Calculated properties

Formula; Symmetry; System; Functional; Volume [Å³/atom]; experimental value
Hf1 N1 Ta1; #31; Pmn21 atomic arrangement with 50% mixed pairs; GGA-PBEsol; 14; -
B2 ruthenium monoaluminide; -; -; LDA; 13; volume 13.39 Å³/atom (diffraction)
K2AgBiI6; Fm-3m; -; PET-OMAD-S (machine-learned potential); 42; -
Pd1 S2 Se4 Ta2; #12; biaxial ε∥ = +1%, (010) plane; PBE+D3(BJ); 21; -
zinc metatitanate; #33; biaxial ε∥ = +1.5%, (001) plane; GGA-PBE; 11; -
Ga2NAs; P3m1; -; GGA-PBEsol; 17; -
Al1 In1; #65; -; r²SCAN; 21; -
Ca1 Hf1 P4 Pd4; #12; +2% axial strain in the [010] direction; GGA-PBE; 17; -
Al1 In1 Sb2; #160; -; SCAN; 32; -
La2 Ni7; #166; -; GGA-PBEsol; 14; La2 Ni7 (P63/mmc): volume 15.12 Å³/atom (diffraction)
h-BN; P63/mmc; +1.5% biaxial strain in the (0001) plane; rev-vdW-DF2; 9; unstrained BN (P63/mmc): volume 9.04 Å³/atom (diffraction)
VS2; Pa-3; -; MACE-MPA-0 (machine-learned potential); 16; -